formula, symmetry, system, functional, remark, result, measured
C₂SiZr, "P6₃mc, No. 186", -, DFT (PBE), doubtful, "average high-frequency dielectric constant 13.92; n_avg (long-wavelength limit, mean over directions) 3.731", -
diamond cubic Si, Fd-3m, -, GFN1-xTB (tight binding), -, H_V (empirical estimate) 7.100 GPa; longitudinal wave speed c_L in a polycrystal 8.316 km s⁻¹; v_t (polycrystal) 4.708 km s⁻¹; Debye temperature from elastic wave velocities 556.4 K, "Vickers hardness = 12 GPa, longitudinal speed of sound = 8.47 km/s, transverse speed of sound = 5.84 km/s (approximate, anisotropic), Debye temperature = 625 K (approximate value)"
MnCl2, C2/m, +2.25% shear strain between [100] and [010], LDA+U, -, max. atomic spin moment m_s 4.557 μB, -
GaInP₂, "P4̄m2, No. 115", at the lattice parameters of InGaAs₂, PET-OMAD-S (machine-learned potential), -, G_VRH 33.00 GPa; VRH-averaged elastic modulus E 78.17 GPa; c11 92.04 GPa; c12 7.15 GPa; c13 24.16 GPa; c33 76.49 GPa, -